formula, symmetry, system, lab value, theory, remark, highest-frequency Γ mode without LO–TO splitting [cm^-1]
Se, P3121, -1.5% isotropic strain within the (0001) plane, "unstrained Se (trigonal, P3121): highest zone-centre phonon 29.5 meV (A1 mode, Raman)", r2SCAN+rVV10, without LO-TO splitting, 225
LiBiO3, R-3c, -, -, PBE+D3(BJ), without LO-TO splitting, 594
NaMgSb, P4/nmm, -1.2% isotropic strain within the (001) plane, -, PBE, without LO-TO splitting, 279
CdMnSSe, Cm, -, -, SevenNet-0 (machine-learned potential), without LO-TO splitting, 268
NiSi3P4, I-42m, under 2 GPa, -, r2SCAN, without LO-TO splitting, 518
1T-HfSe2, P-3m1, +2.25% shear strain between [11-20] and [0001], -, r2SCAN+rVV10, without LO-TO splitting, 222
HgZn7S6Se2, Cm, -, -, Stillinger-Weber (force field), without LO-TO splitting, 460
alpha-Ti, -, "ε_[1-100] = +0.5%, uniaxial", -, MEAM (force field), without LO-TO splitting, 257
CdSnO3, R32, -, -, PBE+D3(BJ), without LO-TO splitting, 599
InGaAl2Sb4, Pmm2, under 3 GPa, -, PET-OMAD-S (machine-learned potential), without LO-TO splitting, 331
BN, Fmm2, +2.4% isotropic strain within the (010) plane, "unstrained BN (hexagonal, AA' stacking, P63/mmc): highest zone-centre phonon 1366 cm⁻¹ (Raman spectroscopy)", LDA, without LO-TO splitting, 1285
InAl3C3, P-6m2, -, -, PET-MAD-S 1.6 (machine-learned potential), without LO-TO splitting, 735
Y6MoO12, R-3, -, -, MACE-MPA-0 (machine-learned potential), without LO-TO splitting, 727
VFeNi6, Fm-3m, -, -, PET-OMat-S (machine-learned potential), without LO-TO splitting, 290
CuBr-IV, P4/nmm, -, "CuBr (F-43m): highest zone-centre phonon 138 cm⁻¹ (single crystal, 80 K, Raman)", PBE+D3(BJ), without LO-TO splitting, 172
HgBa2CuO4, P4/mmm, -, -, LDA, without LO-TO splitting, 630